How well do first-principles methods describe CeRhIn5 (P4/mmm)?

C12: calculated: BLYP 26.3 GPa; r²SCAN+D4 37.8 GPa; vdW-DF2 23.6 GPa; DFT-PBEsol 39.8 GPa; LAK 27 GPa; AM05 38.2 GPa; r²SCAN+rVV10 38.4 GPa; DFT (LDA) 44.8 GPa; optB88-vdW 34.5 GPa; revPBE+D3 36 GPa | experiment: 45.8 GPa (tetragonal HoCoGa5 type, single crystal, 300 K, resonant ultrasound spectroscopy)
Band gap: calculated: DFT-PBEsol 0.00 eV; PW91 0.00 eV; DFT-PBE 0.00 eV; DFT (r2SCAN) 0.00 eV | experiment: 0 eV (a metal, no gap)
C11: calculated: LAK 116 GPa; revPBE+D3 147 GPa; DFT-PBEsol 149 GPa; AM05 147 GPa; optB88-vdW 125 GPa; DFT (LDA) 158 GPa; r²SCAN+rVV10 146 GPa; vdW-DF2 82.6 GPa; BLYP 94.3 GPa; r²SCAN+D4 143 GPa | experiment: 146.7 GPa (tetragonal HoCoGa5 type, single crystal, 300 K, resonant ultrasound spectroscopy)
C13: calculated: DFT-PBEsol 55.5 GPa; vdW-DF2 30.9 GPa; optB88-vdW 46.4 GPa; AM05 53.4 GPa; DFT (LDA) 62 GPa; LAK 36.7 GPa; r²SCAN+rVV10 50.1 GPa; r²SCAN+D4 48.5 GPa; BLYP 34.7 GPa; revPBE+D3 51.9 GPa | experiment: 54 GPa (tetragonal HoCoGa5 type, single crystal, 300 K, resonant ultrasound spectroscopy)
C44: calculated: vdW-DF2 24.2 GPa; r²SCAN+D4 46.4 GPa; optB88-vdW 39.4 GPa; LAK 37.9 GPa; AM05 49.2 GPa; r²SCAN+rVV10 47.4 GPa; revPBE+D3 50 GPa; DFT (LDA) 51.6 GPa; BLYP 27.5 GPa; DFT-PBEsol 48.5 GPa | experiment: 43.4 GPa (tetragonal HoCoGa5 type, single crystal, 300 K, resonant ultrasound spectroscopy)
C33: calculated: AM05 137 GPa; r²SCAN+D4 136 GPa; optB88-vdW 116 GPa; revPBE+D3 137 GPa; vdW-DF2 75.8 GPa; BLYP 87.4 GPa; DFT (LDA) 148 GPa; LAK 116 GPa; DFT-PBEsol 138 GPa; r²SCAN+rVV10 138 GPa | experiment: 141.4 GPa (tetragonal HoCoGa5 type, single crystal, 300 K, resonant ultrasound spectroscopy)